[PBEsol] rhombohedral MgCdSiGeO6 (space group R3, no. 146): atomic volume = 9.5 Å^3/atom
[PET-OMat-S (machine-learned potential)] trigonal CdHg3S4 (space group P3m1, no. 156): atomic volume = 26.8 Å^3/atom
[PBE] monoclinic Al4AsPSb2 (space group Pm, no. 6): atomic volume = 25.9 Å^3/atom
[rev-vdW-DF2] trigonal GeBi4Te7 (space group P-3m1, no. 164), uniaxial [11-20] strain of +3.6%: atomic volume = 33.7 Å^3/atom
[MACE-MPA-0 (machine-learned potential)] orthorhombic MnFe2Pt4Ni5 (space group Pmm2, no. 25): atomic volume = 13.1 Å^3/atom
[MACE-MPA-0 (machine-learned potential)] trigonal Ti4In2CO (space group P-3m1, no. 164), (0001) biaxial strain, ε = -0.5%: atomic volume = 14.8 Å^3/atom
[PBEsol] hexagonal HfRhGe (space group P-62m, no. 189): atomic volume = 16.0 Å^3/atom
[PBEsol] tetragonal TiMoN (space group I41md, no. 109), uniaxial [100] strain of +2.4%: atomic volume = 11.9 Å^3/atom
[PBE] Heusler ZnCo2Ge: atomic volume = 11.9 Å^3/atom
[PBEsol] CuPt-ordered GaAlAs2 (space group R3m, no. 160), 2 GPa: atomic volume = 22.2 Å^3/atom
[SevenNet-0 (machine-learned potential)] orthorhombic SiO2 (space group Pna21, no. 33): atomic volume = 15.6 Å^3/atom [experimental value: SiO2 (P3121): volume = 12.58 Å³/atom (diffraction)]
[AM05] monoclinic CsH2PO4 (space group P21/m, no. 11): atomic volume = 14.6 Å^3/atom [experimental value: volume = 14.67 Å³/atom (diffraction)]